{"formula": "monoclinic ordered AlAs₀.₂₅Sb₀.₇₅", "sg": "Cm, #8", "case": "neutral missing arsenic atom (v_As), 32-site supercell", "xc": "PBE+D3", "remark": "doubtful: the moment doesn't fit the electron count, so bands are partly filled on this k-mesh", "calculated E_LUMO − E_HOMO [eV]": 0.000}
{"formula": "hexagonal CaCdGeP₂", "sg": "P6₃mc, #186", "xc": "PW91", "calculated E_LUMO − E_HOMO [eV]": 0.020}
{"formula": "monoclinic ordered In₀.₄Ga₀.₄Al₀.₂As", "sg": "Cm, #8", "xc": "SCAN", "calculated E_LUMO − E_HOMO [eV]": 0.024}
{"formula": "monoclinic ordered Ga₀.₃₇₅Al₀.₆₂₅Sb", "sg": "Cm, #8", "case": "neutral aluminum-on-antimony antisite (Al_Sb) (site 6 of 6), 32-site supercell", "xc": "DFT (PBE)", "calculated E_LUMO − E_HOMO [eV]": 0.000}
{"formula": "SnGe2Si3N8", "sg": "Pm", "case": "C substituting for N (site 2 of 8), 6.25% C", "xc": "HSE06@PBE", "calculated E_LUMO − E_HOMO [eV]": 2.032, "total spin magnetic moment of the cell [μ_B]": 1, "highest spin magnetic moment among all atomic sites [μ_B]": 0.233}
{"formula": "triclinic SiSSe", "sg": "P1, #1", "case": "selenium-site phosphorus (P_Se) (site 1 of 4), 25% P doping", "xc": "HSE06@PBE", "calculated E_LUMO − E_HOMO [eV]": 1.306, "total spin magnetic moment of the cell [μ_B]": 1, "highest spin magnetic moment among all atomic sites [μ_B]": 0.259}
{"formula": "beta-indium monoselenide", "case": "selenium-site antimony (Sb_Se), 1-in-16 replacement", "xc": "DFT (LDA)", "remark": "doubtful: the moment doesn't fit the electron count, so bands are partly filled on this k-mesh", "calculated E_LUMO − E_HOMO [eV]": 0.000}
{"formula": "monoclinic silicon dioxide", "sg": "C2, #5", "case": "silicon-site antimony (Sb_Si) (site 3 of 3), 1-in-8 replacement", "xc": "r²SCAN0", "calculated E_LUMO − E_HOMO [eV]": 3.173, "total spin magnetic moment of the cell [μ_B]": 1, "highest spin magnetic moment among all atomic sites [μ_B]": 0.219}
{"formula": "t-tellurium", "case": "substitutional bismuth impurity (Bi_Te), 1-in-27 doping, with +1.2% equibiaxial strain parallel to (0001)", "xc": "DFT (r2SCAN)", "calculated E_LUMO − E_HOMO [eV]": 0.000}
{"formula": "orthorhombic indium(III) arsenide", "sg": "Imm2, #44", "case": "arsenic-site bismuth (Bi_As), 1-in-16 doping, with +3% equibiaxial strain parallel to (110)", "xc": "PBE+D4", "calculated E_LUMO − E_HOMO [eV]": 0.032}
{"formula": "trigonal magnesium germanium nitride", "sg": "P3m1, #156", "xc": "DFT (PBEsol)", "calculated E_LUMO − E_HOMO [eV]": 0.191, "calculated largest E_g near the Fermi energy [eV]": 0.223, "lab value": "MgGeN2 (Pna21): band gap = 4.28 eV (film, optical transmittance)"}
{"formula": "tetragonal SnSi₂Ge₃", "sg": "I4̄m2, #119", "case": "neutral missing germanium atom (v_Ge) (next to 4 Si), 54-site supercell", "xc": "SCAN", "calculated E_LUMO − E_HOMO [eV]": 0.000}